DFT results

formula	space group	experiment	functional	superconducting transition temperature from anisotropic Eliashberg theory with the r2SCAN functional [K]
tetragonal PdMg	P4/mmm	-	anisotropic Eliashberg theory in r2SCAN	0.0
D022 Ni3Ta	-	-	anisotropic Eliashberg theory in r2SCAN	0.0
monoclinic Sc6AsSe5	C2/m	-	anisotropic Eliashberg theory in r2SCAN	0.5
orthorhombic GaTiGe	Cmcm	-	anisotropic Eliashberg theory in r2SCAN	0.6
hexagonal V3Ta2Si	P63/mmc	-	anisotropic Eliashberg theory in r2SCAN	8.1
cubic Sc4AsSe3	Pm-3m	-	anisotropic Eliashberg theory in r2SCAN	2.0
tetragonal HgPd6Te2	I4mm	-	anisotropic Eliashberg theory in r2SCAN	0.4
Nb2CAs MAX phase	-	superconducting temperature = 2 K (roughly)	anisotropic Eliashberg theory in r2SCAN	1.0
tetragonal Pd2SrP2	I4/mmm	superconducting temperature = 0.7 K (ThCr2Si2 type)	anisotropic Eliashberg theory in r2SCAN	1.6
cubic ZrC	-	-	anisotropic Eliashberg theory in r2SCAN	0.0
monoclinic AuPd4B	C2/c	-	anisotropic Eliashberg theory in r2SCAN	0.0
orthorhombic Ni3ScB2	Imma	-	anisotropic Eliashberg theory in r2SCAN	0.0